Formula	Space group	Case	expt.	Method	Remark	Result
TiFe6Ge4Si2	P6/mmm	-	-	HSEsol	-	spin polarization ratio near the Fermi energy 4.06 %
tetragonal barium iron molybdate	No. 123	-	Ba2FeMoO6 (Fm-3m): ordered moment 4.1 μB (for Fe, 10 K, neutron powder diffraction)	vdW-DF	-	mean density of states in a window of roughly ±0.2 eV centred on E_F 0.300 states/eV per atom; spin polarization ratio near the Fermi energy -48.59 %; maximum local spin moment 3.566 μB
monoclinic C₇H₃F₂P	No. 11	-	-	HSE06+D3(BJ)	doubtful: the cell isn't fully relaxed	formation energy -0.11 eV atom⁻¹
orthorhombic Cr₄RuIr₄ intermetallic	No. 44	-	-	HSE06 hybrid DFT	-	formation energy 0.48 eV atom⁻¹
hexagonal tantalum bismuth phosphide (Ta₆Bi₂P)	No. 189	-	-	r2SCAN meta-GGA	-	cell volume per atom 18.8 Å³ per atom
tetragonal BaLi₄GeSi₂	No. 123	-	-	SevenNet-0 (machine-learned potential)	doubtful: it relaxed to a cell whose proportions differ from the given one's by over 8%	formation energy -0.26 eV atom⁻¹
tetragonal RhNi₂Cu₂Al₅ intermetallic	No. 99	biaxial ε_∥ = +0.5%, (001) plane	-	r2SCAN meta-GGA	-	computed VBM–CBM gap 0.00 eV
tetragonal tantalum niobium silicide (TaNb₂Si₂)	No. 127	biaxial ε_∥ = -0.8%, (110) plane	-	DFT (PBEsol)	-	computed VBM–CBM gap 0.00 eV
tetragonal cesium thallium niobium selenide (CsTl₂NbSe₄)	No. 121	-	-	PBEsol+DMFT	-	largest lasting magnetic moment of any d shell in the paramagnetic regime 0.000 μB; maximum short-time (τ = 0) d-shell moment 1.672 μB
tetragonal AgBiSiSe₄	No. 82	-	-	DFT (PBEsol)	doubtful: the cell is unstable against strain in DFT	elastic stiffness coefficient c11 49.25 GPa; elastic stiffness coefficient c12 36.43 GPa; elastic stiffness coefficient c13 21.86 GPa; elastic stiffness coefficient c33 32.52 GPa; elastic stiffness coefficient c44 -8.20 GPa
rhombohedral ordered CdS₀.₂Te₀.₈	No. 166	-	-	DFT (PBEsol)	-	mean density of states in a window of roughly ±0.2 eV centred on E_F 0.365 states/eV per atom
tetragonal calcium silver germanide (CaAg₆Ge₂)	No. 123	-	-	DFT (PBEsol)	-	mean density of states in a window of roughly ±0.2 eV centred on E_F 0.252 states/eV per atom
rhombohedral Ti₃Mo₂C₂N₃	No. 160	P = 12 GPa	-	r2SCAN meta-GGA	-	unit cell dimension a 2.984 Å; c 37.34 Å; volumetric mass density 6.946 g/cm^3; mean distance to the closest neighbouring atom 2.099 Å; minimum first-shell coordination distance d_min of Mo 2.108 Å; maximum first-shell bond length around molybdenum 2.224 Å
orthorhombic IrNiCuAl intermetallic	No. 47	-	-	DFT-LDA	-	mean density of states in a window of roughly ±0.2 eV centred on E_F 0.797 states/eV per atom; average Fermi velocity 3.101 10⁵ m/s
tetragonal Hg₂CdSTe₂	No. 119	-	-	HSE06 hybrid DFT	-	computed direct gap E_g,dir 0.531 eV
tetragonal rubidium potassium cadmium oxide (RbKCdO₂)	No. 107	biaxial ε_∥ = +3%, (001) plane	-	r2SCANh	-	lowest photon energy hν with α ≥ 10 μm⁻¹ 3.921 eV; R at 589 nm 8.823 %; index of refraction at 589 nm 1.845; k at 589 nm 0.000; index of refraction at 193 nm 1.201; k at 193 nm 1.207
AcLaTl2Te3Se	C2/m	-	-	DFT (PBEsol)	-	hole effective mass m_h* harmonically averaged over directions 0.269 m_e
rhombohedral sulfur	-	P = 0.5 GPa	-	DFT-LDA	-	hole effective mass m_h* harmonically averaged over directions 1.221 m_e
infinite-layer SrCuO2	P4/mmm	-	-	PBEsol+DMFT	-	largest lasting magnetic moment of any d shell in the paramagnetic regime 0.152 μB; maximum short-time (τ = 0) d-shell moment 0.748 μB; mass enhancement m*/m 1.566
triclinic calcium titanium nitride (Ca₄TiN₄)	No. 2	under uniaxial strain of -3% in the [001] direction	Ca4TiN4 (P-1): a = 5.976, b = 6.013, c = 8.988 Å (crystal structure determination, on the paper's own axes)	r2SCAN meta-GGA	-	unit cell dimension a 6.010 Å; length of lattice vector b 6.092 Å; c 8.705 Å; volumetric mass density 3.119 g/cm^3; mean distance to the closest neighbouring atom 2.142 Å; minimum first-shell coordination distance d_min of Ti 1.930 Å
trigonal Sn₅Ge₁₀Pb	No. 156	-	-	PBEsol+SOC	-	mean density of states in a window of roughly ±0.4 eV centred on E_F 0.144 states/eV per atom
monoclinic V₈CrRe intermetallic	No. 12	-	-	MACE-MPA-0 (machine-learned potential)	-	Hill-averaged shear modulus G_H 64.83 GPa; isotropic Young's modulus in the Voigt–Reuss–Hill (VRH) scheme 177.4 GPa; ν_H 0.368; polycrystalline longitudinal sound velocity 6.224 km/s; transverse acoustic velocity v_T in polycrystalline form 2.843 km/s; Θ_D (elastic) 401.9 K
Ni2AgCuSn4	P-3m1	-	-	HSE06 hybrid DFT	without LO-TO splitting	highest phonon wavenumber at q = 0 (without LO–TO splitting) 219 cm-1
trigonal sodium magnesium scandium iodide (NaMgScI₆)	No. 149	-	-	DD-r2SCANH	-	computed direct gap E_g,dir 4.160 eV